{"formula": "ZrNiRuZn", "sg": "Pmmm", "xc": "r²SCAN", "V/N [Å³ per atom]": 14.5}
{"formula": "CaPd6Ge4", "sg": "P-6m2", "xc": "r²SCAN", "V/N [Å³ per atom]": 16.4}
{"formula": "TiV2Ga", "sg": "P42/mmc", "xc": "r²SCAN", "V/N [Å³ per atom]": 14.8}
{"formula": "ZrTi₂Al", "sg": "Amm2", "xc": "r²SCAN", "V/N [Å³ per atom]": 18.2}
{"formula": "GdCoSi", "sg": "P4/nmm", "xc": "r²SCAN", "V/N [Å³ per atom]": 17.5}
{"formula": "FeP₄ (iron tetraphosphide)", "sg": "P2₁/c", "xc": "r²SCAN", "V/N [Å³ per atom]": 14.3, "measured": "FeP4 (C2221): volume = 14.13 Å³/atom (diffraction)"}
{"formula": "CaSnF₄", "sg": "P4/mmm", "xc": "r²SCAN", "V/N [Å³ per atom]": 14.9}
{"formula": "C₁₆H₂₀S₂Si₂", "sg": "P2₁/c", "xc": "r2SCAN+rVV10", "V/N [Å³ per atom]": 10.6}
{"formula": "Na₂PaUSe₄", "sg": "P2/m", "xc": "r2SCAN+rVV10", "V/N [Å³ per atom]": 25.7}
{"formula": "AcPtGeO₆", "sg": "P312", "xc": "r²SCAN", "V/N [Å³ per atom]": 13.7}
{"formula": "BaCoGa₆", "sg": "P4/mmm", "xc": "r²SCAN", "V/N [Å³ per atom]": 19.4}
{"formula": "YSc2Mg", "sg": "P4/mmm", "xc": "r²SCAN", "V/N [Å³ per atom]": 26.4}